Computed values

| Crystal | Space group | Theory | Remark | Result | experiment |
|---|---|---|---|---|---|
| tetragonal BaCaAg$_{2}$Te$_{2}$F$_{2}$ | P4mm | PET-MAD-S 1.6 (machine-learned potential) | - | stiffness matrix element C44 22.68 GPa; ν$_{H}$ 0.318; polycrystalline P-wave velocity 3.569 km s⁻¹; transverse sound velocity v$_{t}$ of the polycrystalline aggregate 1.843 km s⁻¹; Debye temperature from elastic wave velocities 215.9 K | - |
| tetragonal GeSc$_{2}$Te$_{4}$ | I$\bar{4}$ | PET-MAD-S 1.6 (machine-learned potential) | - | stiffness matrix element C44 6.31 GPa; ν$_{H}$ 0.381; polycrystalline P-wave velocity 2.484 km s⁻¹; transverse sound velocity v$_{t}$ of the polycrystalline aggregate 1.091 km s⁻¹; Debye temperature from elastic wave velocities 109.5 K | - |
| rhombohedral Mo$_{2}$Ti$_{3}$Hf$_{2}$N$_{7}$ | R3m | PET-OMat-S (machine-learned potential) | - | stiffness matrix element C44 167.5 GPa; ν$_{H}$ 0.312; polycrystalline P-wave velocity 6.794 km s⁻¹; transverse sound velocity v$_{t}$ of the polycrystalline aggregate 3.554 km s⁻¹; Debye temperature from elastic wave velocities 543.5 K | - |
| rhombohedral IrNi$_{3}$Ag$_{4}$ | R3m | PET-OMat-S (machine-learned potential) | - | stiffness matrix element C44 36.00 GPa; ν$_{H}$ 0.347; polycrystalline P-wave velocity 4.315 km s⁻¹; transverse sound velocity v$_{t}$ of the polycrystalline aggregate 2.087 km s⁻¹; Debye temperature from elastic wave velocities 285.1 K | - |
| tetragonal MgCd$_{2}$HgS$_{4}$ | I$\bar{4}$2m | MACE-MPA-0 (machine-learned potential) | - | stiffness matrix element C44 25.13 GPa; ν$_{H}$ 0.360; polycrystalline P-wave velocity 3.905 km s⁻¹; transverse sound velocity v$_{t}$ of the polycrystalline aggregate 1.826 km s⁻¹; Debye temperature from elastic wave velocities 207.6 K | - |
| infinite-layer YNiO2 | P4/mmm | HISS | doubtful | stiffness matrix element C44 23.76 GPa; largest single-site spin moment (m$_{max}$) 0.971 μ_B; ν$_{H}$ 0.330; polycrystalline P-wave velocity 6.410 km s⁻¹; transverse sound velocity v$_{t}$ of the polycrystalline aggregate 3.227 km s⁻¹; Debye temperature from elastic wave velocities 476.6 K | - |
| kesterite Cu2ZnGeS4 | I-4 | PET-MAD-S 1.6 (machine-learned potential) | - | stiffness matrix element C44 45.80 GPa; ν$_{H}$ 0.314; polycrystalline P-wave velocity 5.190 km s⁻¹; transverse sound velocity v$_{t}$ of the polycrystalline aggregate 2.704 km s⁻¹; Debye temperature from elastic wave velocities 340.2 K | Cu2ZnGeS4 (I-42m): Debye temperature 340 K (polycrystal, from elastic constants, from ultrasonic pulse-echo speeds of sound) |
| hexagonal Na$_{2}$Ga$_{2}$GeSn | P$\bar{6}$m2 | SevenNet-l3i5 (machine-learned potential) | - | stiffness matrix element C44 12.75 GPa; ν$_{H}$ 0.363; polycrystalline P-wave velocity 3.181 km s⁻¹; transverse sound velocity v$_{t}$ of the polycrystalline aggregate 1.474 km s⁻¹; Debye temperature from elastic wave velocities 175.6 K | - |
| LiCd2GaS4 | I-4 | MACE-MPA-0 (machine-learned potential) | - | stiffness matrix element C44 28.60 GPa; ν$_{H}$ 0.305; polycrystalline P-wave velocity 4.406 km s⁻¹; transverse sound velocity v$_{t}$ of the polycrystalline aggregate 2.332 km s⁻¹; Debye temperature from elastic wave velocities 272.3 K | - |
| tetragonal Ag$_{3}$Sn$_{2}$Sb | P4/mmm | PET-OMat-S (machine-learned potential) | - | stiffness matrix element C44 4.61 GPa; ν$_{H}$ 0.445; polycrystalline P-wave velocity 2.855 km s⁻¹; transverse sound velocity v$_{t}$ of the polycrystalline aggregate 0.902 km s⁻¹; Debye temperature from elastic wave velocities 108.2 K | - |
| trigonal Rb$_{2}$Sn$_{2}$AsBi | P3m1 | SevenNet-l3i5 (machine-learned potential) | - | stiffness matrix element C44 7.14 GPa; ν$_{H}$ 0.310; polycrystalline P-wave velocity 2.257 km s⁻¹; transverse sound velocity v$_{t}$ of the polycrystalline aggregate 1.185 km s⁻¹; Debye temperature from elastic wave velocities 116.7 K | - |
| ZrSn2O6 | P-31m | MACE-MPA-0 (machine-learned potential) | - | stiffness matrix element C44 121.7 GPa; ν$_{H}$ 0.287; polycrystalline P-wave velocity 6.948 km s⁻¹; transverse sound velocity v$_{t}$ of the polycrystalline aggregate 3.797 km s⁻¹; Debye temperature from elastic wave velocities 540.1 K | - |